{"compound": "rhombohedral LaGaO3", "space_group": "R-3c", "system": "at 15 GPa", "method": "DFT (PBEsol)", "V/N [A^3/atom]": 11, "expt.": "LaGaO3 (R-3c) at ambient pressure: volume 11.91 Å³/atom (diffraction)"}
{"compound": "LaHf₂Cd₃In₆", "space_group": "C2/m", "method": "MACE-MPA-0 (machine-learned potential)", "remark": "without LO-TO splitting", "ω_max(Γ) [cm⁻¹]": 174}
{"compound": "HfZn", "space_group": "P4/nmm", "method": "DFT (PBEsol)", "density of states within about 0.2 eV of the Fermi energy [states/eV per atom]": 0.679, "average electron speed at the Fermi level [10⁵ m/s]": 3.478}
{"compound": "ScAlN₂", "space_group": "P4/mmm", "system": "at 2 GPa", "method": "r2SCAN meta-GGA", "V/N [A^3/atom]": 10}
{"compound": "Fr₄AuBr₃", "space_group": "Cmmm", "method": "DFT (PBEsol)", "V/N [A^3/atom]": 49}
{"compound": "AuAg₂Zn", "space_group": "P4/mmm", "method": "optB88-vdW", "remark": "without LO-TO splitting", "ω_max(Γ) [cm⁻¹]": 181}
{"compound": "CdHg4Se2Te3", "space_group": "I-4m2", "method": "Stillinger-Weber (force field)", "bulk modulus K [GPa]": 46}
{"compound": "Zr2HfIn3", "space_group": "P4/mmm", "method": "DFT (PBEsol)", "elastic stiffness constant C33 [GPa]": 156.8, "elastic stiffness constant C44 [GPa]": 86.62, "ħω_p (directional average) [eV]": 5.001, "basal-plane Drude plasma energy ħω_p [eV]": 5.512, "c-axis Drude plasma frequency [eV]": 3.775, "bulk resistivity × MFP, directional mean [10⁻¹⁶ Ω m²]": 11.67}
{"compound": "ZrSiC₂", "space_group": "P3m1", "system": "at 5 GPa", "method": "DSH", "calculated energy gap [eV]": 1.3}
{"compound": "V₂CP MAX phase", "space_group": "P6₃/mmc", "method": "LAK", "density of states within about 0.2 eV of the Fermi energy [states/eV per atom]": 0.403}
{"compound": "Cu3Au-type Pt₃Sn", "method": "DFT-LDA", "density of states within about 0.2 eV of the Fermi energy [states/eV per atom]": 0.308, "average electron speed at the Fermi level [10⁵ m/s]": 3.022}
{"compound": "FeRhF₆", "space_group": "R-3", "method": "PET-OMat-S (machine-learned potential)", "bulk modulus K [GPa]": 35}
{"compound": "Tl2Na2TiTe4", "space_group": "C222", "method": "r2SCANh", "calculated energy gap [eV]": 2.0}
{"compound": "SrAl₂S₄ (strontium thioaluminate)", "space_group": "I422", "system": "in the BaAl₂S₄ lattice", "method": "r2SCAN meta-GGA", "calculated energy gap [eV]": 4.2}
{"compound": "MgSc3Ag2", "space_group": "P4/mmm", "system": "on the lattice of MgSc3Pd2", "method": "MS1", "density of states within about 0.2 eV of the Fermi energy [states/eV per atom]": 0.776}
{"compound": "Ti₃ZnAl₃Si₂", "space_group": "P-62m", "system": "in the Sc₃ZnAl₃Si₂ lattice", "method": "PBEsol+DMFT", "largest lasting magnetic moment of any d shell in the paramagnetic regime [Bohr magnetons]": 0.313, "maximum equal-time d-shell moment [Bohr magnetons]": 1.699, "quasiparticle mass renormalization": 1.284}
{"compound": "Ca₄Ir₂PdPtZn₂", "space_group": "Cm", "method": "optPBE-vdW", "calculated energy gap [eV]": 0.0}
{"compound": "ZnSc₂SeS₃", "space_group": "Cm", "method": "HISS", "calculated energy gap [eV]": 3.6}
{"compound": "Y₂AgSi", "space_group": "Fm-3m", "method": "PET-OMAD-S (machine-learned potential)", "V/N [A^3/atom]": 22}
{"compound": "Cs₂Rb₂BeAsP", "space_group": "R3m", "system": "(0001) biaxial strain, ε = +1.5%", "method": "r2SCAN+D3(BJ)-ATM", "strain energy per atom [meV atom⁻¹]": 1.837, "mean in-plane stress σ∥ (positive = tensile) [GPa]": 0.487}
{"compound": "ZnCdTe₂", "space_group": "Cm", "method": "PET-MAD-S 1.6+D3(BJ) (machine-learned potential)", "V/N [A^3/atom]": 31}
{"compound": "FeB-type lanthanum monosilicide", "method": "r2SCAN meta-GGA", "density [g/cm^3]": 5.361, "mean nearest-neighbour distance [Å]": 2.836, "cell parameter a [Å]": 8.498, "unit cell dimension b [Å]": 4.009, "c-axis lattice parameter [Å]": 6.073, "mean distance d_avg of the 7 nearest atoms from the La site [Å]": 3.216, "expt.": "density 5.386 g/cm³ (orthorhombic, X-ray density), a = 8.38, b = 3.99, c = 6.02 Å (diffraction, on the paper's own axes)"}
{"compound": "Ag₂CoAl₃", "space_group": "P4/mmm", "method": "HSE06 hybrid DFT", "V/N [A^3/atom]": 15}
{"compound": "Al2CO", "space_group": "I-42d", "system": "-2% uniaxial strain along [100]", "method": "DFT (PBEsol)", "V/N [A^3/atom]": 11}